PW91 run on CoRh2CuAl8 (Cmmm) (remark: doubtful: it includes the strain energy of another functional's geometry) finished: ΔH_f = -0.48 eV per atom
PET-OMat-S (machine-learned potential) run on Al3 Co4 Hf1 (#229) finished: ΔH_f = -0.53 eV per atom
PBEsol run on Pt3 S1 Se5 (#156), +3% biaxial strain in the (0001) plane finished: DOS near E_F (about ±0.2 eV) = 0.221 states/eV per atom
WC run on Bi1 Ca2 P1 Sr1 (#123) (remark: doubtful) finished: DOS near E_F (about ±0.2 eV) = 0.054 states/eV per atom
PBE run on wurtzite indium monoantimonide finished: lowest zone-center optical phonon frequency (negative if imaginary) = 25.07 cm^-1
Stillinger-Weber (force field) run on S3 Se1 Te1 Zn5 (#44), -1% biaxial strain in the (001) plane finished: average volume per atom = 22.1 Å3/atom
r²SCAN run on titanium orthosilicate (TiSiO4) (#3), +0.75% uniaxial strain along [010] finished: distance from Ti to its farthest first-shell neighbor = 1.819 Å
PBE run on Al1 In6 P3 Sb4 (#160) finished: ΔH_f = -0.13 eV per atom
PBEsol run on Mo1 O6 W1 (#99), -2% biaxial strain in the (001) plane (remark: doubtful: the gap is so narrow that the bands may be crossed or inverted) finished: calculated energy band gap = 0.12 eV
PBEsol run on As1 Cl1 Mg2 (#156), +1.2% biaxial strain in the (0001) plane finished: average volume per atom = 23.3 Å3/atom
PBE run on Li1 Na1 O2 V1 (#6) finished: magnetic moment per atom = 0.00 Bohr magnetons per atom
PBE run on low cristobalite (silicon(IV) oxide) finished: mean clamped-ion dielectric constant = 2.245; vs experiment: electronic permittivity 2.21 (in the basal plane)
PBE run on Sb4 Se3 Te3, free-standing 2D crystal, +3% biaxial strain in its plane finished: E(ε) − E(0) = 12.53 meV/atom, mean in-plane 2D stress (positive = tensile) = 2.126 N/m
r²SCAN run on Al1 Bi2 Ga1 (#156) finished: ΔH_f = 0.03 eV per atom
PBEsol run on NbCoAl2 (P4/mmm), spins alternating (110) planes finished: ρ = 6.038 g/cm³, average nearest-neighbor distance = 2.713 Å
r²SCAN run on Ag3 Cl4 F2 Sc1 (#139) finished: average volume per atom = 28.1 Å3/atom